Calculated properties

## Hf2 Ni1 Pt5 [P-62m]
r2SCAN results
density: 18.51 g/cm^3
formation energy with respect to competing phases: 27 meV/atom
energy of cohesion: 6.75 eV per atom
D(EF): 0.16 per eV per atom

## antiperovskite Na3OI
r2SCAN+rVV10 results
average volume per atom: 20 A^3/atom

## Al1 Ga2 Zr1 [I4/mmm], (001) face
r2SCAN results
surface energy: 1.5 J m⁻²

## Li1 Mg1 Pt1 Sn1 [F-43m], (210) face
r2SCAN results
surface energy: 1.0 J m⁻²

## Rb3MgH5 [I4/mcm]
PET-MAD corrected by r2SCAN, by classical dynamics results
remark: an upper limit
log₁₀ of the hydrogen self-diffusion coefficient (or its upper limit) from molecular dynamics with a DFT-corrected interatomic potential at 600 K with 2% of H sites vacant: -5.65 cm²/s
base-10 logarithm of the partial ionic conductivity of hydrogen at 600 K with 2% of H sites unoccupied (value or upper bound): -0.81 log₁₀ of S/cm

## Ge(110) covered with 3 atomic planes of BeTe and topped with Ti
PBEsol line-up and work functions (HSE06 valence edge cancels) results
S parameter for Fermi-level pinning: 0.20

## hcp Zn [P63/mmc]
r2SCAN results
density: 7.57 g/cm^3
formation energy with respect to competing phases: 0 meV/atom
energy of cohesion: 1.47 eV per atom
D(EF): 0.18 per eV per atom
lab value: density = 7.14 g/cm³ (distorted hcp, 298 K), cohesive energy = 130.7 kJ/mol, or 1.355 eV per atom (enthalpy of atomisation)

## NiAs-type FeSb [P63/mmc]
r2SCAN results
magnetic moment per atom: 0.0 μB per atom

## B1 Be2 O6 P1 [P2_1]
GW (G0W0 from r2SCAN) results
computed VBM–CBM gap: 9.8 eV

## Ga1 Rh1 Zn1 [Fdd2]
PBE results
magnetic moment per atom: 0.0 μB per atom

## Ge7Sn on Ge under a strain of +0.7%
PBEsol results
strain magnitude in the barrier: 1.18 %

## PaSi [Cmcm], (001) surface
r2SCAN results
workfunction: 3.2 eV

## BP:Be ([Be] = 10^19 cm⁻³, growth temperature 1100 °C, anion share 0)
Our DFT code (r2SCAN) results
remark: in holes, at the solubility limit
log₁₀ of the upper limit on doping in cm⁻³: 19.37

## Li1 S1 [Fm-3m]
PBE results
E_f: -0.5 eV per atom

## Ac2 Ge1 O6 Zn1 [Fm-3m]
HSE06 results
computed direct band gap: 4.64 eV

## YMgGa [P-62m]
PBE results
density: 4.46 g/cm^3
formation energy with respect to competing phases: -43 meV/atom
energy of cohesion: 3.29 eV per atom
D(EF): 0.14 per eV per atom

## C3 N5 Nb3 Zr4 [Cm]
r2SCAN results
E_f: -1.3 eV per atom

## cubic Laves phase SrPd2 [Fd-3m]
r2SCAN results
magnetic moment per atom: 0.0 μB per atom

## EuCu2Te2 [P-3m1]
r2SCAN+rVV10 results
average volume per atom: 24 A^3/atom

## wurtzite ZnSe [P6_3mc]
HSE06 results
computed direct band gap: 2.52 eV
lab value: band gap = 2.8 eV (wurtzite)

## Si: silicon with 2 C added and 4 Si removed, in charge state −2, structure aeb0fd
Our DFT code (PBEsol) results
energy relative to the initial configuration: -1.98 eV

## Au1 Ba1 Bi1 [F-43m]
PBE results
average volume per atom: 34 A^3/atom
lab value: Au1 Ba1 Bi1 (P63/mmc): volume = 31.84 Å³/atom (diffraction)

## SrCuPS4 [Ama2]
r2SCAN results
E_f: -1.0 eV per atom

## As1 Ti1 Zr1 [P4/nmm]
PBE results
average volume per atom: 18 A^3/atom

## BaCd2I6 [Cmmm], (010) surface
r2SCAN+rVV10 results
ionization potential (IP): 6.4 eV

## 1.5 µm of AlGa3As2P2, doped to 1e15 cm⁻³
PBEsol results
excess energy over the binary phases: 17.3 meV/atom

## HS-Si-Si(NH)-CH3 dimer configuration at ε = +2%
VASP (PBE, half hole) results
ΔBE(Si 2p, right atom): 0.29 eV

## Ba1 La1 Mg1 Po5 Y1 [Cmc2_1]
r2SCAN+rVV10 results
density: 7.31 g/cm^3
formation energy with respect to competing phases: 5 meV/atom
energy of cohesion: 4.15 eV per atom

## MoC/HfO2/SiO2 (t_HfO2 = 1.9 nm, t_SiO2 = 0.7 nm, O plane with 3 N, contact plane with 4 Al)
Our DFT code (LDA) results
Vth: -0.493 V
decimal logarithm of the gate-oxide leakage current density: -0.897 A/cm²
Φm,eff: 3.71 eV
work of separation (WoS): 6.67 J m⁻²

## mixed HSi–SiF dimer structure
VASP (PBE, initial state) results
ΔBE(Si 2p, right atom): 0.76 eV

## As1 Cu1 Se2 [Pnma]
HSE06 results
computed direct band gap: 0.92 eV

## ZrO2: monoclinic ZrO2 with 3 C and 1 H added, and 2 O removed, in charge state +1, structure 6ccb96
Our DFT code (PBEsol) results
energy relative to the initial configuration: 2.20 eV